Sr$_{2}$TiSnO$_{6}$ (Fm$\bar{3}$m); GGA-PBE; calculated direct gap E$_{g}$,dir 3.251 eV
ScInN2 (C2/m); HSE; calculated direct gap E$_{g}$,dir 2.604 eV
WMoS3Te (P21/m); r²SCAN; calculated direct gap E$_{g}$,dir 1.333 eV
Mg4SnO5 (R-3m); r²SCAN; calculated direct gap E$_{g}$,dir 1.157 eV
Li$_{2}$AgSb (Cmcm), +0.8% isotropic strain within the (001) plane; HSE06@PBE; calculated direct gap E$_{g}$,dir 0.620 eV
SnS$_{2}$ (tin(IV) sulfide) (Ibam); PBEsol0; calculated direct gap E$_{g}$,dir 3.667 eV; vs expt.: SnS2 (CdI2 type (C6), P-3m1): smallest direct gap = 2.88 eV (direct transition, optical absorption)
BN (Fmm2); HSE; calculated direct gap E$_{g}$,dir 5.887 eV; vs expt.: BN (hexagonal (layered), P63/mmc): smallest direct gap = 6.42 eV (film, 300 K, photocurrent excitation spectroscopy)
LiAsF6 (R-3), -3% uniaxial strain along [11-20], other dimensions held; PBE0@PBE; calculated direct gap E$_{g}$,dir 8.419 eV
Pb$_{3}$Sn$_{2}$Se$_{2}$Te$_{3}$ (I4mm); GGA-PBE; calculated direct gap E$_{g}$,dir 0.291 eV
ordered Ga$_{0.5}$Al$_{0.5}$N (Cm), uniaxial [010] strain of -0.5%; HSE06@PBE; calculated direct gap E$_{g}$,dir 4.260 eV
ordered ZrNCl$_{0.5}$Br$_{0.5}$ (Pmm2), -0.8% isotropic strain within the (001) plane; HSE06@PBE; calculated direct gap E$_{g}$,dir 3.208 eV
In3Al3Sb3PAs2 (Cm), at 1 GPa; PBE0; calculated direct gap E$_{g}$,dir 1.431 eV